Computed values

Crystal & Symmetry & experiment & Method & Result \\
\hline
tetragonal yttrium orthotantalate & No. 141 & YTaO4 (C2/c): optical gap 5.0 eV (single crystal, absorption edge from Tauc plots of polarized transmittance) & r2SCAN meta-GGA & calculated smallest direct band-gap energy E$_g$,dir 5.07 eV \\
TiVO4 & Pca21 & - & r2SCAN meta-GGA & volume 10.1 Å^3/atom \\